First-principles data

| compound | space group | system | functional | remark | calculated lowest direct bandgap [eV] | measured |
|---|---|---|---|---|---|---|
| CuPt-ordered In2PAs | R3m | - | HSEsol | - | 0.531 | - |
| Ta$_2$O$_5$ | Cmmm | (010) slab, 13.0 Å film | HSE06@PBE | - | 3.803 | bulk Ta2O5 (Amm2): band gap 4.0 eV (powder, diffuse reflectance) |
| BiSb$_3$Se$_2$Te$_4$ | Pm | 2D sheet, 1 layer | HSE06@PBE | - | 1.346 | - |
| rock-salt NaBr | Fm$\bar{3}$m | (001) slab, 11.9 Å film | r²SCAN | - | 5.134 | bulk NaBr (Fm-3m): band gap 7.1 eV |
| β-RuP$_4$ | P$\bar{1}$ | - | HSE06@PBE | - | 2.148 | band gap 0.64 eV (h, triclinic, powder, 400 to 550 K, thermal gap, twice the resistivity activation energy, resistivity vs temperature) |
| Pb2SSe | P4mm | (110) surface, 15.3 Å film | HSE06@PBE | - | 1.214 | bulk PbS0.5Se0.5 (alloy, Fm-3m): band gap 0.33 eV (300 K) |
| ZnLaSbO | - | (100)-oriented film, about 8 Å thick (on the ordered crystal's own axes), with Bi for the outermost Sb | HSE | - | 0.874 | - |
| 4H-SiC | P63mc | (10-10) surface, 8.0 Å film, hydrogen-capped | HSE06@PBE | - | 3.772 | bulk SiC (cubic, F-43m): smallest direct gap 6.0 eV (300 K) |
| GaAlAs$_2$ | P$\bar{4}$m2 | (100) slab, 6.1 Å film | GGA-PBE | - | 0.744 | - |
| Sn2Ge6S3Se5 | Pm | - | HSE06@PBE | - | 1.364 | - |
| Zn$_3$SeTe$_2$ | P3m1 | (11$\bar{2}$0) slab, 8.4 Å film | HSE06@PBE | - | 2.613 | - |
| Hf$_4$Se$_3$S$_5$ | Cm | 2D sheet, 2 layers | HSE06@PBE | - | 1.487 | - |
| layered hexagonal AlN | P6$_3$/mmc | (10$\bar{1}$0) slab, 11.4 Å film | GGA-PBE | - | 1.905 | AlN (F-43m): smallest direct gap 5.93 eV (film, spectroscopic ellipsometry) |
| 2H-WTe$_2$ | - | 2D sheet, 3 layers | GGA-PBE | - | 1.036 | - |
| AlIn$_2$Sb$_2$As | Imm2 | - | GGA-PBE | doubtful: the gap is so narrow that the bands may be crossed or inverted | 0.084 | - |
| In5GaSe6 | Cm | - | PBE+D3(BJ) | - | 0.316 | - |
| PtK$_2$C$_2$ | - | (11$\bar{2}$0)-oriented film, about 10 Å thick (on the ordered crystal's own axes) | HSE06@PBE | - | 1.513 | - |
| Sb₂SSeTe | R3m, No. 160 | - | HSE06@PBE | - | 0.840 | - |
| orthorhombic CsPbBr3 | Pnma | (010) surface, 9.1 Å film | revTPSS | - | 3.430 | - |
| Al$_2$NP | P3m1 | (11$\bar{2}$0) slab, 3.5 Å film | GGA-PBE | - | 2.719 | - |
| wurtzite BP | - | (10$\bar{1}$0) slab, 16.5 Å film | PBE+D3(BJ) | - | 1.365 | BP (F-43m): smallest direct gap 4.25 eV (film, photo- and electroreflectance) |
| Hf2N2S | P63/mmc | - | GGA-PBEsol | - | 1.886 | - |
| Sn$_2$Ge$_2$SSe$_3$ | Pm | 2D sheet, 2 layers | HSE06@PBE | - | 1.373 | - |
| HgCdS$_2$ | Pca2$_1$ | (100) slab, 7.2 Å film | GGA-PBEsol | - | 1.222 | - |